Calculated properties

Ba2TiPoO6 in R-3, rhombohedral by r²SCANh → average volume per atom 14.7 Å^3/atom
NaZnPO4 (sodium zinc phosphate) in P21/c, monoclinic by DFT-r2SCAN → average volume per atom 13.6 Å^3/atom; vs measured: volume 12.75 Å³/atom (diffraction)
L12 HfPt3 in Pm-3m, cubic by BEEF-vdW → average volume per atom 16.6 Å^3/atom; vs measured: HfPt3 (P63/mmc): volume 15.83 Å³/atom (diffraction)
SmNiO2(OH) in Pmc21, orthorhombic by r²SCAN+U → average volume per atom 10.1 Å^3/atom
MnS2 in Pnnm by DFT-PBE → average volume per atom 14.2 Å^3/atom; vs measured: MnS2 (Pa-3): volume 18.76 Å³/atom (diffraction)
K2NaFeO2 (potassium sodium iron oxide) in P42/mnm, tetragonal by DFT-r2SCAN → average volume per atom 20.4 Å^3/atom
BaTa2O6 in P-31m by DFT-r2SCAN → average volume per atom 15.7 Å^3/atom
LaScCu4Si4 in P4/mmm, no spin by DFT-r2SCAN → average volume per atom 15.8 Å^3/atom
FeOBr (iron oxybromide) in Pca21, orthorhombic by r²SCAN+U → average volume per atom 22.9 Å^3/atom
CaSi(BO3)2 in R-3 by DFT-r2SCAN → average volume per atom 9.4 Å^3/atom
Rb2O3(ClO4) in Amm2 by DFT-HSE06 → average volume per atom 18.8 Å^3/atom
Cs2NaGdCl6 in Fm-3m by DFT-r2SCAN → average volume per atom 31.5 Å^3/atom
ordered GeSe0.5S0.5 in P21/m, monoclinic by vdW-DF3-opt2 → average volume per atom 22.1 Å^3/atom
LiV2Cl6 (lithium vanadium chloride) in Pnn2, orthorhombic by DFT-r2SCAN → average volume per atom 20.8 Å^3/atom
NaPd2AlO6 in C2/m by r²SCAN+rVV10 → average volume per atom 12.4 Å^3/atom
FeCoP3S in P21, monoclinic by DFT-r2SCAN → average volume per atom 13.1 Å^3/atom
spinel zinc cobaltite by DFT-r2SCAN → average volume per atom 9.3 Å^3/atom
ordered Ag2Se0.5S0.5 in Amm2, orthorhombic by DFT-r2SCAN → average volume per atom 21.1 Å^3/atom
CdMnTe2 (cadmium manganese telluride) in I-42d, tetragonal by r²SCAN+rVV10 → average volume per atom 32.6 Å^3/atom
Ra3Pr4O9 (radium praseodymium oxide) in R3, rhombohedral by DFT-r2SCAN → average volume per atom 19.9 Å^3/atom
scheelite-type sodium periodate in I41/a, tetragonal by r²SCAN+rVV10 → average volume per atom 13.5 Å^3/atom; vs measured: volume 14.18 Å³/atom (diffraction)
LaYPS in I41md by DFT-r2SCAN → average volume per atom 24.4 Å^3/atom
BiAuBr6 (bismuth gold bromide) in C2/c, monoclinic by r²SCAN+rVV10 → average volume per atom 31.0 Å^3/atom; vs measured: BiAuBr6 (P-1): volume 31.30 Å³/atom (diffraction)
Li-Mn-Ga compound LiMn4Ga8 in I4/mmm, tetragonal by DFT-r2SCAN → average volume per atom 15.4 Å^3/atom